Computed values

Within DFT-PBEsol, ScYAl2O6 (R3) is found to have a computed bandgap energy of 4.57 eV.
Within DFT-PBEsol, LaFe3B4O12 (R32) (-0.75% biaxial strain in the (0001) plane) (remark: not the ground state) is found to have a computed bandgap energy of 0.42 eV.
Within optB88-vdW, Cd3 Se2 Sn1 Te2 (P4mm) is found to have a DOS within ~0.2 eV of EF of 0.268 states/eV per atom.
PbBi2Te4 (I-4m2) (at 3 GPa) was studied in DFT-PBEsol, where its change in cell volume equals -6.350 %.
Co2 Pb2 Y1 (I4/mmm) was studied in DFT-r2SCAN, where its DOS within ~0.2 eV of EF equals 0.819 states/eV per atom, its spin polarisation in the vicinity of the Fermi level equals -49.45 % and its highest spin magnetic moment among all atomic sites equals 1.377 μ_B.
Zr2Ni8AgGa (R3m) was studied in SevenNet-l3i5 (machine-learned potential), where its formation enthalpy equals -0.42 eV per atom.
In experiments on MoP (P-6m2) at ambient pressure, the volume is 14.35 Å³/atom (diffraction). hexagonal MoP (under 10 GPa pressure) was studied in DFT-PBEsol, where its mean atomic volume equals 13.6 A^3/atom.
Au1 In2 Sb2 (P3̄m1) (under 2 GPa pressure) was studied in revPBE+D3(BJ), where its DOS within ~0.2 eV of EF equals 0.544 states/eV per atom.
Within RPBE, Ag2 Al1 Co2 Ga1 O6 (Pmm2) (biaxial ε∥ = +2.4%, (001) plane) (remark: not the ground state) is found to have a DOS within ~0.4 eV of EF of 0.451 states/eV per atom, a spin polarisation in the vicinity of the Fermi level of -92.06 % and a highest spin magnetic moment among all atomic sites of 2.577 μ_B.
Within revPBE, a 2D sheet of Pt3 Te2 (ε_biax = +2% in plane) (remark: doubtful) is found to have a DOS within ~0.2 eV of EF of 0.353 states/eV per atom.
hexagonal-diamond Ge (P63/mmc) (+1.6% uniaxial strain along [11-20]) was studied in PET-OMat-S (machine-learned potential), where its E(ε) − E(0) equals 1.741 meV per atom and its tension-positive uniaxial stress equals 1.488 GPa.
Within SevenNet-0 (machine-learned potential), Hf2 O8 Pb1 Si1 (P3m1) (remark: without LO-TO splitting) is found to have a maximum zone-center phonon frequency (no LO-TO splitting) of 1024 cm⁻¹.
MgAl₂O₄ spinel was studied in DFT-r2SCAN (remark: doubtful: it includes the strain energy of another functional's geometry), where its energy per atom referenced to the Imma structure equals -37.62 meV per atom.
In experiments on ZnIn2Se4 (defect chalcopyrite, I-4), the density is 5.44 g/cm³. ZnIn2Se4 (Ama2) was studied in DFT-PBEsol, where its crystallographic density Dx equals 5.457 g cm⁻³, its average distance from each atom to its closest neighbor equals 2.519 Å, its a-axis lattice constant equals 8.046 Å, its unit-cell parameter b equals 8.032 Å and its c lattice constant equals 11.51 Å.
ordered Hg₀.₅Zn₀.₅Te (R3m) was studied in DFT-PBE, where its formation enthalpy equals -0.29 eV per atom.
Within PET-OMat-S (machine-learned potential), ordered Hf₀.₂₅Zr₀.₇₅O₂ (P4̄m2) (uniaxially strained by +2.4% along [110], zero transverse strain) is found to have an E(ε) − E(0) of 8.687 meV per atom and a tension-positive uniaxial stress of 9.909 GPa.
Within MACE-MPA-0 (machine-learned potential), Cl6 Cs1 K1 Sn1 (P4₂/mmc) is found to have a mean atomic volume of 32.1 A^3/atom.
Fe1 Mn1 Se2 (P4̄m2) was studied in DFT-PBE, where its DOS within ~0.2 eV of EF equals 0.792 states/eV per atom, its ⟨vF⟩ equals 2.505 10⁵ m/s, its spin polarisation in the vicinity of the Fermi level equals 11.62 % and its highest spin magnetic moment among all atomic sites equals 1.691 μ_B.
Within PET-OMat-S (machine-learned potential), Cr1 N2 Ta1 (P4/mmm) is found to have a frequency of the lowest Γ-point optical mode (negative values denote imaginary frequencies) of -113.7 cm⁻¹.
Within MACE-MPA-0 (machine-learned potential), Ba2 Bi1 Nb1 O6 (I4/m) (remark: without LO-TO splitting) is found to have a maximum zone-center phonon frequency (no LO-TO splitting) of 709 cm⁻¹.
Ge1 Nb1 Si1 Ti1 (Pm) was studied in SevenNet-0 (machine-learned potential), where its frequency of the lowest Γ-point optical mode (negative values denote imaginary frequencies) equals 81.46 cm⁻¹.
As measured, SnSe (Fm-3m) has a volume of 27.27 Å³/atom (diffraction). rock-salt SnSe (Fm3̄m) was studied in DFT-PBEsol, where its mean atomic volume equals 26.2 A^3/atom.
Al1 In1 Pt1 (F4̄3m) (biaxial ε∥ = +1.2%, (001) plane) was studied in DFT-r2SCAN, where its DOS within ~0.2 eV of EF equals 0.369 states/eV per atom, its ⟨vF⟩ equals 11.20 10⁵ m/s, its E(ε) − E(0) equals 2.295 meV per atom and its mean in-plane stress σ∥ (positive = tensile) equals 1.617 GPa.
Within MACE-MPA-0 (machine-learned potential), Cd1 Hg3 S3 Te1 (Pmm2) is found to have a mean atomic volume of 23.7 A^3/atom.